Formula	Symmetry	Method	Result	measured
Li₆Zn₅O₈ (lithium zinc oxide)	P1	DFT (r2SCAN)	E_f -1.77 eV/atom	-
Sr-Ag-Al compound SrAg₃Al₂	P6/mmm	DFT (r2SCAN)	average volume per atom 20.6 Å³ per atom	-
Sr2NF	R-3m	r2SCAN+rVV10	net magnetization 0.00 μ_B/atom	-
Cs2MgBr4	P21/c	HSEsol	net magnetization 0.00 μ_B/atom	-
Be4SiN4	Pmma	DFT-PBE	net magnetization 0.00 μ_B/atom	-
BiPO₄ (bismuth phosphate)	I4̄2m	DFT (r2SCAN)	ρ 6.56 g cm⁻³; decomposition energy (negative if stable) 35 meV atom⁻¹; cohesive energy (E_coh) 4.89 eV/atom	BiPO4 (P21/m): density 6.323 g/cm³
Ta₃Co₂Si₃ (tantalum cobalt silicide)	Cmcm	DFT (r2SCAN)	net magnetization 0.00 μ_B/atom	-
NaLu(IO₃)₄	P1	DFT-PBE	E_f -0.89 eV/atom	-
Cs₂CaH₄ (cesium calcium hydride)	I4/mmm	DFT-PBE	average volume per atom 23.8 Å³ per atom	-
Cu₂Al₃AsSe₄	I4̄m2	DFT-PBEsol	average volume per atom 21.6 Å³ per atom	-
Na₃LaAl₂P₄ (sodium lanthanum aluminum phosphide)	Cm	hybrid DFT (HSE06)	calculated electronic band gap 1.79 eV	-
KNbO₂ (potassium niobium oxide)	P6₃/mmc	r2SCAN+rVV10	average volume per atom 12.5 Å³ per atom	-
zinc-blende manganese telluride	-	DFT (r2SCAN)	net magnetization 0.00 μ_B/atom	-
Li₂VO₂ (lithium vanadium oxide)	P3̄m1	DFT (r2SCAN)	ρ 3.73 g cm⁻³; decomposition energy (negative if stable) 100 meV atom⁻¹; cohesive energy (E_coh) 4.77 eV/atom	-
BaAg2SnTe4	I222	hybrid DFT (HSE06)	calculated electronic band gap 0.00 eV	-
CeBr2Cl2	P2/c	r2SCAN+rVV10	E_f -1.96 eV/atom	-
RuP₂O₇	P2₁	r2SCAN+rVV10	calculated electronic band gap 0.59 eV	-
La-Pd-Zn compound LaPdZn	Pnma	DFT (r2SCAN)	net magnetization 0.00 μ_B/atom	-
Pb₂GaCl₇ (lead gallium chloride)	P2₁/m	hybrid DFT (HSE06)	calculated electronic band gap 4.85 eV	-
Ti-Nb-Mo compound Ti₂NbMo	Fm3̄m	DFT-PBE	E_f 0.04 eV/atom	-
K₂Mg₂TeO₆	P6₃/mcm	r2SCAN+rVV10	bulk modulus B_0 87 GPa	-
Cu3CrF12	P21/c	r2SCAN+U	average volume per atom 11.4 Å³ per atom	-
BaFeO₂F	C222₁	DFT-PBE	maximum local moment m_max 3.17 μ_B; net magnetization 0.00 T; E(lowest non-FM order) − E(FM) -612 meV per magnetic atom	BaFeO2F (6H hexagonal perovskite, P63/mmc): ordered moment 3.65 μB (for Fe, 300 K, neutron powder diffraction)
KNbWO6	Pm	DFT (r2SCAN)	ρ 5.87 g cm⁻³; decomposition energy (negative if stable) 86 meV atom⁻¹; cohesive energy (E_coh) 6.10 eV/atom	-